Compound & Symmetry & Case & Method & Remark & Result & experiment \\
\hline
SnSi$_{11}$ & C222, No. 21 & +1.5% (001) biaxial strain & r2SCAN & - & lattice constant a 2.757 Å; lattice constant b 6.960 Å; lattice constant c 20.79 Å; density 3.559 g/cm³; mean distance to the nearest neighbour 2.509 Å; shortest distance from Sn to its first shell of neighbours 2.757 Å & - \\
InGaO3 & Cm & -1% uniaxial strain along [010] & PBEsol & - & lattice constant a 12.24 Å; lattice constant b 3.145 Å; lattice constant c 6.435 Å; density 6.489 g/cm³; mean distance to the nearest neighbour 1.951 Å; shortest distance from Ga to its first shell of neighbours 1.866 Å & - \\
BaMnOF4 & Fdd2 & - & PBE+U & - & lattice constant a 7.565 Å; lattice constant b 27.89 Å; lattice constant c 7.782 Å & - \\
V3BiSb & R-3m & +1% biaxial strain in the (0001) plane & r2SCAN & - & lattice constant a 5.671 Å; lattice constant c 19.91 Å; density 8.687 g/cm³; mean distance to the nearest neighbour 2.693 Å; shortest distance from Sb to its first shell of neighbours 2.752 Å; longest distance from Sb to its first shell of neighbours 2.788 Å & - \\
MgMn$_4$O$_5$ & P3m1, No. 156 & - & PBE+U & - & lattice constant a 3.433 Å; lattice constant c 26.91 Å & - \\
In2CuSn & C2/m & at 0.5 GPa & PBEsol & - & lattice constant a 5.703 Å; lattice constant b 3.320 Å; lattice constant c 9.483 Å; density 7.917 g/cm³; mean distance to the nearest neighbour 2.794 Å; shortest distance from Cu to its first shell of neighbours 2.672 Å & - \\
Heusler MnFe$_2$Si & - & uniaxial strain ∥ [111]: +1.2% & PBEsol & - & lattice constant a 5.533 Å; density 7.636 g/cm³; mean distance to the nearest neighbour 2.387 Å; shortest distance from Mn to its first shell of neighbours 2.390 Å; longest distance from Mn to its first shell of neighbours 2.415 Å; mean transverse strain -0.258 % & unstrained MnFe2Si (L2_1 full Heusler, Fm-3m): a = 5.664 Å (300 K, powder XRD) \\
Ag$_2$In$_3$ & C2/m, No. 12 & at a pressure of 1 GPa & PBEsol & doubtful: the k-mesh, or the interpolation on it, may be too coarse & lattice constant a 5.703 Å; lattice constant b 3.196 Å; lattice constant c 11.55 Å; mean distance to the nearest neighbour 2.884 Å; shortest distance from In to its first shell of neighbours 2.884 Å; longest distance from In to its first shell of neighbours 3.269 Å & - \\
2H-GaAs & - & - & PBE & - & lattice constant a 4.051 Å; lattice constant c 6.677 Å; density 5.061 g/cm³; mean distance to the nearest neighbour 2.485 Å; shortest distance from Ga to its first shell of neighbours 2.485 Å; longest distance from Ga to its first shell of neighbours 2.498 Å & a = 3.989, c = 6.564 Å (powder); GaAs (F-43m): density = 5.318 g/cm³ (298 K) \\
Hf$_2$ZrTiO$_8$ & Pmm2, No. 25 & - & PBE & - & lattice constant a 3.554 Å; lattice constant b 3.557 Å; lattice constant c 10.48 Å; density 7.818 g/cm³; mean distance to the nearest neighbour 2.028 Å & - \\
CaNi$_2$O$_3$ & Immm, No. 71 & - & PBE+U & - & lattice constant a 3.113 Å; lattice constant b 4.495 Å; lattice constant c 9.260 Å & - \\
TiTaC$_2$ & R$\bar{3}$m, No. 166 & uniaxial strain ∥ [0001]: -1% & PBEsol & - & lattice constant a 3.105 Å; lattice constant c 14.96 Å; density 10.08 g/cm³; mean distance to the nearest neighbour 2.177 Å; shortest distance from Ta to its first shell of neighbours 2.197 Å; longest distance from Ta to its first shell of neighbours 2.197 Å & - \\
Fe$_6$AgP$_4$ & P$\bar{6}$m2, No. 187 & - & PBE & - & lattice constant a 6.653 Å; lattice constant c 3.336 Å & - \\
K$_2$Sr$_8$Si$_3$S$_5$ & Fmm2, No. 42 & - & r2SCAN & - & lattice constant a 12.21 Å; lattice constant b 16.02 Å; lattice constant c 11.10 Å; density 3.132 g/cm³; mean distance to the nearest neighbour 2.863 Å; shortest distance from Sr to its first shell of neighbours 2.762 Å & - \\
LuCrSn$_4$ & Cmmm, No. 65 & - & PBE & - & lattice constant a 4.449 Å; lattice constant b 29.39 Å; lattice constant c 4.493 Å & - \\
TiWN$_2$ & R$\bar{3}$m, No. 166 & at a pressure of 3 GPa & PBEsol & - & lattice constant a 2.970 Å; lattice constant c 14.97 Å; density 11.31 g/cm³; mean distance to the nearest neighbour 2.104 Å; shortest distance from Ti to its first shell of neighbours 2.086 Å; longest distance from Ti to its first shell of neighbours 2.086 Å & - \\